{"formula": "CsP2Ti2", "sg": "I4/mmm", "xc": "PBEsol", "atomic volume [Å³/atom]": 25.4}
{"formula": "F6MnNaRh", "sg": "P4_2nm", "xc": "PBE+U", "atomic volume [Å³/atom]": 13.6}
{"formula": "Au2PbHfO4", "sg": "P-3m1", "case": "on the lattice of Ag2PbHfO4", "xc": "RPBE", "remark": "doubtful", "density of states within about 0.2 eV of the Fermi energy [states/eV per atom]": 0.182}
{"formula": "AlH6LiNa2", "sg": "Fm-3m", "case": "ε_[110] = +1%, uniaxial", "xc": "PBEsol", "remark": "without LO-TO splitting", "maximum zone-center phonon frequency (no LO-TO splitting) [cm-1]": 1640}
{"formula": "N7Ti4Zr3", "sg": "C2/m", "case": "ε_[001] = +0.8%, uniaxial", "xc": "PBEsol", "length of lattice vector a [Å]": 10.23, "length of lattice vector b [Å]": 3.084, "c lattice constant [Å]": 9.359, "calculated density [g/cm3]": 6.369, "average nearest-neighbour interatomic distance [Å]": 2.140, "d_min(N–first shell) [Å]": 2.109}
{"formula": "GaPb3", "sg": "Fm-3m", "xc": "r2SCAN", "remark": "doubtful", "density of states within about 0.2 eV of the Fermi energy [states/eV per atom]": 0.623, "average vF [10⁵ m/s]": 9.804}
{"formula": "H2KO3PTe", "sg": "Cm", "case": "ε_[010] = +1.2%, uniaxial", "xc": "r2SCAN", "theoretical band gap [eV]": 3.54}
{"formula": "WGeSi", "sg": "I4mm", "case": "+3.38% shear strain between [100] and [001]", "xc": "LDA (VWN)", "density of states within about 0.2 eV of the Fermi energy [states/eV per atom]": 0.178, "average vF [10⁵ m/s]": 4.887}
{"formula": "AuAg9In2", "sg": "Cmmm", "xc": "PET-MAD-S 1.6 (machine-learned potential)", "lowest zone-centre optic mode frequency (negative when imaginary) [cm-1]": 42.45}
{"formula": "platinum monosilicide", "sg": "P2_13", "xc": "PET-OMat-S (machine-learned potential)", "atomic volume [Å³/atom]": 15.4, "observed": "PtSi (Pnma): volume 14.95 Å³/atom (diffraction)"}
{"formula": "CsKPtF6", "sg": "F-43m", "case": "+3% uniaxial strain along [111], other dimensions held", "xc": "B3LYP", "theoretical smallest valence-to-conduction band gap at the same k-point [eV]": 5.123}
{"formula": "BST 50/50", "sg": "P4/mmm", "case": "uniaxially strained by +1.5% along [001], zero transverse strain", "xc": "rigid-ion Morse (force field)", "E(ε) − E(0) [meV atom⁻¹]": 1.957, "σ_uniaxial (tensile > 0) [GPa]": 3.285}